DFT results

| Crystal | Space group | Case | observed | Method | Result |
|---|---|---|---|---|---|
| rhombohedral BiLaO<sub>3</sub> | R3c | uniaxial [0001] strain of +1% | - | LDA | theoretical smallest direct gap 3.220 eV |
| hexagonal MoTiGe<sub>2</sub> | P-6m2 | - | - | r²SCAN | volume 15.9 Å³/atom |
| hexagonal FeNi | P-6m2 | uniaxial [1-100] strain of -0.8% | unstrained FeNi (P4/mmm): volume = 11.49 Å³/atom (diffraction) | SevenNet-l3i5 (machine-learned potential) | volume 11.2 Å³/atom |
| rock-salt tin antimonide | - | - | volume = 28.79 Å³/atom (diffraction) | PBEsol | volume 28.2 Å³/atom |
| cubic W<sub>4</sub>TiHf | F-43m | [001]–[110] shear strain: +4.5% | - | PW91 | density of states within about 0.2 eV of the Fermi level 0.444 states/eV per atom |
| tetragonal NbPbSr<sub>2</sub>O<sub>6</sub> | P4/mmm | using the Sr<sub>2</sub>TiNbO<sub>6</sub> cell parameters | - | r²SCAN | theoretical band gap 0.00 eV |
| tetragonal copper gallium oxide (CuGaO<sub>2</sub>) | P4mm | - | CuGaO2 (R-3m): volume = 11.32 Å³/atom (diffraction) | rev-vdW-DF2 | volume 12.6 Å³/atom |
| monoclinic lead sesquioxide (Pb<sub>2</sub>O<sub>3</sub>) | P2<sub>1</sub>/c | uniaxial [100] strain of +3.6% | - | PBEsol | longest distance from O to its first shell of neighbours 2.496 Å; mean transverse strain -0.909 % |